{"compound": "BaNi2Sn", "space_group": "P63/mmc, No. 194", "method": "r2SCAN", "D_calc [g cm⁻³]": 6.66, "energy relative to the most stable decomposition products [meV per atom]": 125, "cohesive energy of the solid [eV/atom]": 3.95, "N(EF) [per eV per atom]": 0.76}
{"compound": "2H-WSe2", "method": "r2SCAN, of the electrons alone", "birefringence": 1.287, "refractive index": 3.425, "experiment": "size of the birefringence 1.34 (layered, uniaxial, at 1550 nm, optically negative, spectroscopic ellipsometry), refractive index 4.5"}
{"compound": "KIO3", "space_group": "Pna21, No. 33", "method": "DD-r2SCANH with spin-orbit coupling", "bandgap difference (lowest direct − fundamental, DD-r2SCANH) [eV]": 0.00}
{"compound": "KSrAu2Sb2", "space_group": "P-6m2, No. 187", "method": "PBEsol", "300 K nanowire resistivity for a square cross section 8 nm on a side [micro-ohm cm]": 36.2}
{"compound": "Na3ScBr6", "space_group": "C2, No. 5", "method": "HSE06", "calculated bandgap [eV]": 4.69}
{"compound": "InGa2AsTe3", "space_group": "Cm, No. 8", "system": "temperature: 300, bands: hse06, carriers: holes, doping: 19", "method": "AMSET without the carriers' screening of phonons (r2SCAN's bands fitted to HSE06's, with spin-orbit coupling)", "Seebeck coefficient calculated with AMSET at 300 K and a hole concentration of 10¹⁹ cm⁻³ [μV K⁻¹]": 204}
{"compound": "RbCdIn6", "space_group": "P4/mmm", "method": "r2SCAN+rVV10, for the best-conducting or the mean polarisation", "energy ħω_pl of the lowest plasma resonance (highest-conductivity or mean polarisation) [eV]": 10.26}
{"compound": "CdHfF6", "space_group": "R-3", "method": "r2SCAN", "ε∞": 2.12, "frequency of the lowest Γ-point optical mode [cm-1]": 76, "highest optical phonon frequency for q → 0 including the nonanalytic term [cm-1]": 637}